DFT results

Crystal	Symmetry	System	Method	Remark	Result	experiment
In3PAsSb	Imm2	-	PET-MAD-S 1.6+D3(BJ) (machine-learned potential)	without LO-TO splitting	maximum zone-center phonon frequency (no LO-TO splitting) 293 cm⁻¹	-
B19 TiAu	Pmma	-	LAK	-	calculated band gap 0.00 eV	-
CdI2-type Se2Sn	-	shear strain of +1.8% between the [1-100] and [0001] directions	PBEsol+D3	doubtful: the gap is so narrow that the bands may be inverted	harmonic mean of the directional hole effective masses 0.464 m₀	-
InLiO6Sn2	Pmm2	under biaxial strain of -1.5% in the (001) plane	DFT-PBEsol	-	lattice constant a 3.401 angstrom; b-axis lattice constant 7.805 angstrom; unit-cell edge length c 5.109 angstrom; crystal density 5.573 g cm⁻³; nearest-neighbor distance averaged over all atoms 1.991 angstrom; shortest O–neighbor distance in the first coordination shell 1.903 angstrom	-
CN2TaW2	P3m1	-	DFT-PBE	-	crystal density 15.28 g cm⁻³; nearest-neighbor distance averaged over all atoms 2.194 angstrom; lattice constant a 2.927 angstrom; unit-cell edge length c 8.623 angstrom; mean W-site bond distance (CN = 6) 2.196 angstrom	-
Co3Ni2Pd5	P3m1	+3% axial strain in the [11-20] direction	EAM (force field)	-	average volume per atom 13.3 Å3/atom	-
IrLaP	I4_1md	under biaxial strain of -0.75% in the (110) plane	optB88-vdW	-	density of states within about 0.2 eV of the Fermi energy 0.638 states/eV per atom	-
wurtzite HgTe	-	-	MACE-MPA-0 (machine-learned potential)	-	Voigt–Reuss–Hill shear modulus 13.20 GPa; VRH Young's modulus 35.19 GPa; C11 56.11 GPa; C12 30.39 GPa; C13 21.70 GPa; C33 56.59 GPa	HgTe (F-43m): shear modulus = 14.7 GPa, Young's modulus = 39.4 GPa (290 K, Hill average from single-crystal stiffnesses)
KSbN2O8	R-3	-	DFT-PBE	-	effective mass of electrons 0.84 m₀	-
AgI	F-43m	under biaxial strain of -1.5% in the (001) plane	DFT-PBE	-	ε_s 7.4	unstrained AgI (zinc blende, F-43m): static permittivity = 7
AsGa2InSb2	P3m1	+1% equibiaxial strain in (11-20), other strain components zero	MACE-MPA-0 (machine-learned potential)	-	ΔE vs. the undeformed cell 2.064 meV atom⁻¹; average of the two in-plane principal stresses (tension taken as positive) 1.080 GPa	-
AlSc4N5	R-3m	+1% biaxial strain in the (0001) plane	DFT-PBE	-	ΔE vs. the undeformed cell 3.272 meV atom⁻¹; average of the two in-plane principal stresses (tension taken as positive) 4.754 GPa	-
Fe2ReOsO8	P21/m	-	DFT-r2SCAN	-	net spin moment 0.58 μB/atom	-
ordered AlSe0.75S0.25	P3m1	at the lattice parameters of Ga4Se3S	rev-vdW-DF2	-	effective mass of electrons 0.55 m₀	-
Bi2In5P3	I-4m2	-	SevenNet-0 (machine-learned potential)	doubtful: it relaxed to a cell whose proportions differ from the given one's by over 8%	frequency of the lowest Γ-point optical mode (negative values denote imaginary frequencies) 23.30 cm⁻¹	-
O6Pb2TiZr	Fm-3m	at the lattice parameters of Ba2ZrTiO6	DFT-HSE06	-	calculated direct band gap 3.846 eV	-
NaNbO6Sb2	P4mm	-	DFT-PBE	-	average volume per atom 15.0 Å3/atom	-
Ga4Ta3Zr3	Amm2	under biaxial strain of +0.8% in the (001) plane	DFT-PBE	-	longest Ga–neighbour distance in the first coordination sphere 2.890 angstrom; out-of-plane strain normal to (001) -0.539 %	-
I3P3Sc8	C2/m	-1% axial strain in the [001] direction	SevenNet-0 (machine-learned potential)	-	ΔE vs. the undeformed cell 0.420 meV atom⁻¹; uniaxial stress (+ tensile, − compressive) -0.567 GPa	-
N2OSiTi	Cc	+2.4% equibiaxial strain in (001), other strain components zero	DFT (LDA)	-	ΔE vs. the undeformed cell 13.46 meV atom⁻¹; average of the two in-plane principal stresses (tension taken as positive) 6.647 GPa	-
AgCuCo	I4mm	at 3 GPa	DFT-PBEsol	-	average volume per atom 12.7 Å3/atom	-
OP2Si2	Cmc2_1	+2% equibiaxial strain in (001), other strain components zero	TPSS	-	calculated band gap 1.76 eV	-
rock-salt LaAs	Fm-3m	-2% biaxial strain in the (001) plane	PBEsol+SOC	doubtful	density of states within about 0.2 eV of the Fermi energy 0.121 states/eV per atom	-
C2N3Nb3Ta2	Amm2	under biaxial strain of -1% in the (001) plane	DFT (LDA)	-	average volume per atom 10.6 Å3/atom	-
ScGaAlN3	I4mm	-	mBJ	-	calculated band gap 1.81 eV	-
MgZnSc4O8	F-43m	-	DFT-PBEsol	-	effective mass of electrons 0.55 m₀	-
GeO2Pb	Cm	-	rev-vdW-DF2	doubtful	harmonic mean of the directional hole effective masses 0.601 m₀	-
CuPt-ordered InGaAs2	R3m	-	revPBE	doubtful: it includes the strain energy of another functional's geometry	ΔH_f -0.29 eV/atom	-
BCoFe	Amm2	+3% axial strain in the [100] direction	LAK	doubtful	ΔE vs. the undeformed cell 7.517 meV atom⁻¹; uniaxial stress (+ tensile, − compressive) 8.652 GPa	-
O4TaV	Pmn2_1	-	HSEsol	-	net spin moment 0.33 μB/atom	-
Al3IrMn3Sn	P-6m2	under biaxial strain of -0.8% in the (0001) plane	DFT-PBE	-	out-of-plane strain normal to (0001) 0.516 %	-
CdZnTeSe	R3m	-	DFT-PBEsol	-	harmonic mean of the directional hole effective masses 0.156 m₀	-